Calculated properties

## gas-phase dissociative ionization e⁻ + Hf(NEt2)3 → Hf(NEt2)2 + NEt2⁺ (rearranged) + 2 e⁻
B2GP-PLYP-D3(BJ)//ωB97X-D3(BJ) results
remark: not checked against measurements
thermodynamic energy threshold E_thr at 0 K: 9.03 eV

## wurtzite AlN with 8.33% Yb on the cation sublattice, cell and ions relaxed to zero stress, single Al₄₄Yb₄N₄₈ SQS cell
LDA results
clamped static relative permittivity perpendicular to the c axis: 8.54
ε33^S (static): 10.41

## Cu3Au-type SnNi₃
PBEsol results
cell parameter a: 3.677 Å
experiment: a = 3.735 Å (diffraction)

## TaSi2 (P6222), Ta vacancy
RPBE + dilute-defect thermodynamics with r2SCAN vibrations results
remark: the same calculation in r2SCAN missed its lab check on diffusion in compounds
log₁₀ of the thermal-equilibrium defect concentration per lattice site at 400 °C at exact stoichiometry: -13.1
log10 of the equilibrium defect concentration per lattice site at 400 °C with 0.2 at.% excess Si: -2.5
log10 of the equilibrium defect concentration per lattice site at 400 °C with 0.2 at.% excess Ta: -25.6

## amorphous oxide with a metal composition of In:Ga:Zn = 4:1:1, O atom (bonded to 3 In and 1 Zn; 3.90 Å from the defect) at an O vacancy holding one H (charge +1; as H on metal; the missing O was bonded to 3 In and 1 Ga; nearest metals In at 2.2 Å, In at 2.2 Å, In at 2.3 Å, Ga at 2.4 Å and In at 3.1 Å)
r2SCAN results
remark: such values missed their lab check; a learned potential made the glass
NQCC C_Q for ¹⁷O: 1.53 MHz
asymmetry parameter η of the electric field gradient tensor: 0.40

## TiN (100), bare, reaction RuO4 → RuO3* + O* at a full inhibitor layer of trimethoxy(phenyl)silane (bound by SiPh(OMe)3 → SiC8H11O2* + CH3O*; 1.1 per nm²), less one molecule per cell,, 1.78 nm² supercell
optB88-vdW//r2SCAN+rVV10 results
remark: not checked against measurements; an unconfirmed saddle; other bonds change too
apparent barrier (transition state vs. separated reactants): -6.55 eV
ETS(inhibited) − ETS(uninhibited), each at its best site: -0.48 eV

## amorphous HfO2 with 6.7 F per nm², etch step *HfF4 + HF(g) → *HfF4-F + H (on 1 O) (HF splitting its H-F bond), at a site where one Hf atom starts bonded to O at 1.96, O at 2.03, O at 2.03, F at 2.16, F at 2.18, F at 2.25, F at 2.43 Å, 1.19 nm² cell
rev-vdW-DF2//r2SCAN+rVV10 results
remark: not checked against measurements; a barrierless path may exist; a higher saddle may lie on the way; one patch of a glass that a learned potential made; one site of one small amorphous model; other bonds change too; the product isn't quite the equation's; the saddle covers only a later part of the step; the saddle covers only part of the step; the surface is metastable, as it has a lower form
activation barrier in the reverse direction: 0.09 eV

## 4-layer MoS₂ with AbA CaC BcB CbC stacking, atomic planes listed from the bottom, A/B/C for anions and a/b/c for cations
optB86b-vdW results
remark: not checked against measurements
mean electrostatic potential at the atomic positions in layer 2 referenced to that in layer 1 (bottom layer counted first): 66.5 mV
mean electrostatic potential at the atomic positions in layer 3 referenced to that in layer 2 (bottom layer counted first): 58.0 mV
mean electrostatic potential at the atomic positions in layer 4 referenced to that in layer 3 (bottom layer counted first): -7.9 mV